Computed values

When an isolated sheet of TiSSe is calculated with DFT (PBEsol), the length of lattice vector a is 3.402 angstrom, the b-axis lattice constant is 5.917 angstrom, the average nearest-neighbor distance is 2.433 angstrom, the thickness between the outermost atoms is 3.152 angstrom, the distance from titanium to the closest atom in its first coordination shell is 2.382 angstrom and the longest center-to-vertex distance in the Ti coordination polyhedron is 2.551 angstrom.

Measurements on unstrained PtK2C2 (P-3m1) find a = 5.094, c = 5.227 Å (4 K, neutron powder diffraction). When PtK2C2 [P-3m1] (+1% biaxial strain in the (0001) plane) is calculated with DFT (PBE), the length of lattice vector a is 5.240 angstrom, the lattice parameter c is 5.221 angstrom, the mass density is 3.977 g/cm³, the average nearest-neighbor distance is 2.134 angstrom, the distance from platinum to the closest atom in its first coordination shell is 1.972 angstrom and the longest center-to-vertex distance in the Pt coordination polyhedron is 1.972 angstrom.

As measured, Sr2CuO3 (Immm) has a = 3.503, b = 3.916, c = 12.716 Å (diffraction, on the paper's own axes). When distrontium cuprate (Sr2CuO3) [Immm] (+1.5% uniaxial strain along [010]) is calculated with r2SCAN meta-GGA, the length of lattice vector a is 3.506 angstrom, the b-axis lattice constant is 3.991 angstrom, the lattice parameter c is 12.57 angstrom, the mass density is 5.415 g/cm³, the average nearest-neighbor distance is 2.135 angstrom and the distance from copper to the closest atom in its first coordination shell is 1.935 angstrom.

We ran DFT (PBEsol) on Cu4OS [P-43m] (-1% uniaxial strain along [111]) and found that its length of lattice vector a is 4.541 angstrom, its mass density is 5.361 g/cm³, its average nearest-neighbor distance is 1.880 angstrom, its distance from sulfur to the closest atom in its first coordination shell is 2.095 angstrom, its longest center-to-vertex distance in the S coordination polyhedron is 2.096 angstrom and its average lateral strain is 0.503 %.

As measured, SrTiO3 (Pm-3m) at ambient pressure has a = 3.91 Å (single crystal, 298 K, (110)-oriented substrate, X-ray diffraction) and a density of 5.12 g/cm³ (293 K). We ran DFT (PBEsol) on cubic strontium titanate (at 10 GPa) and found that its length of lattice vector a is 3.833 angstrom, its mass density is 5.409 g/cm³, its average nearest-neighbor distance is 2.075 angstrom, its distance from strontium to the closest atom in its first coordination shell is 2.711 angstrom, its longest center-to-vertex distance in the Sr coordination polyhedron is 2.711 angstrom and its ΔV/V is -4.738 %.

When Zn2Cd3O5 [R-3m] is calculated with DFT (PBE), the length of lattice vector a is 3.236 angstrom, the lattice parameter c is 40.12 angstrom, the mass density is 7.500 g/cm³, the average nearest-neighbor distance is 2.266 angstrom, the distance from cadmium to the closest atom in its first coordination shell is 2.354 angstrom and the longest center-to-vertex distance in the Cd coordination polyhedron is 2.370 angstrom.

When Al3Ga2InAs6 [Cm] (-0.5% biaxial strain in the (001) plane) is calculated with DFT (PBEsol), the length of lattice vector a is 21.02 angstrom, the b-axis lattice constant is 4.048 angstrom, the lattice parameter c is 7.049 angstrom, the mass density is 4.601 g/cm³, the average nearest-neighbor distance is 2.464 angstrom and the distance from gallium to the closest atom in its first coordination shell is 2.450 angstrom.

When Zr2SrPbO6 [P4/mmm] (at 12 GPa) is calculated with DFT (PBE), the length of lattice vector a is 4.085 angstrom, the lattice parameter c is 8.176 angstrom, the mass density is 6.977 g/cm³, the average nearest-neighbor distance is 2.207 angstrom, the distance from zirconium to the closest atom in its first coordination shell is 2.036 angstrom and the longest center-to-vertex distance in the Zr coordination polyhedron is 2.052 angstrom.

When Al2CoTa [Fmmm] (+1.6% uniaxial strain along [010]) is calculated with DFT (PBEsol), the length of lattice vector a is 5.348 angstrom, the b-axis lattice constant is 5.454 angstrom, the lattice parameter c is 7.924 angstrom, the mass density is 8.444 g/cm³, the average nearest-neighbor distance is 2.674 angstrom and the distance from aluminum to the closest atom in its first coordination shell is 2.674 angstrom.

We ran DFT (PBEsol) on NbTi4CrN6 [P-3m1] (-0.5% uniaxial strain along [0001]) and found that its length of lattice vector a is 2.992 angstrom, its lattice parameter c is 14.44 angstrom, its mass density is 6.235 g/cm³, its average nearest-neighbor distance is 2.091 angstrom, its distance from chromium to the closest atom in its first coordination shell is 2.047 angstrom and its longest center-to-vertex distance in the Cr coordination polyhedron is 2.047 angstrom.

We ran DFT (PBEsol) on BiNbLi2O6 [R-3] and found that its length of lattice vector a is 5.211 angstrom, its lattice parameter c is 14.31 angstrom, its mass density is 6.095 g/cm³, its average nearest-neighbor distance is 1.972 angstrom, its distance from bismuth to the closest atom in its first coordination shell is 2.109 angstrom and its longest center-to-vertex distance in the Bi coordination polyhedron is 2.109 angstrom.

We ran DFT (PBE) on BST50 (BaSrTi2O6) [Pm] (-3% uniaxial strain along [100]) and found that its length of lattice vector a is 3.913 angstrom, its b-axis lattice constant is 3.979 angstrom, its lattice parameter c is 8.246 angstrom, its mass density is 5.389 g/cm³, its average nearest-neighbor distance is 2.074 angstrom and its distance from titanium to the closest atom in its first coordination shell is 1.815 angstrom.

When In2GaAlSb4 [R3m] is calculated with DFT (PBEsol), the length of lattice vector a is 4.480 angstrom, the lattice parameter c is 43.85 angstrom, the mass density is 5.316 g/cm³, the average nearest-neighbor distance is 2.701 angstrom, the distance from indium to the closest atom in its first coordination shell is 2.780 angstrom and the longest center-to-vertex distance in the In coordination polyhedron is 2.822 angstrom.

When SrPb2Cr3O9 [Fmm2] is calculated with PBE+U, the length of lattice vector a is 7.861 angstrom, the b-axis lattice constant is 23.46 angstrom and the lattice parameter c is 7.807 angstrom.

When Zr3HfO8 [Amm2] (-0.5% biaxial strain in the (010) plane) is calculated with r2SCAN meta-GGA, the length of lattice vector a is 3.575 angstrom, the b-axis lattice constant is 7.212 angstrom, the lattice parameter c is 10.37 angstrom, the mass density is 7.204 g/cm³, the average nearest-neighbor distance is 2.069 angstrom and the distance from oxygen to the closest atom in its first coordination shell is 2.054 angstrom.

When lithium indium oxide (LiInO2) [P4/mmm] (started as P4/mmm) is calculated with r2SCAN meta-GGA, the length of lattice vector a is 3.754 angstrom, the lattice parameter c is 2.893 angstrom, the mass density is 6.261 g/cm³, the average nearest-neighbor distance is 2.000 angstrom and the minimum nearest-neighbour distance for In is 2.370 angstrom.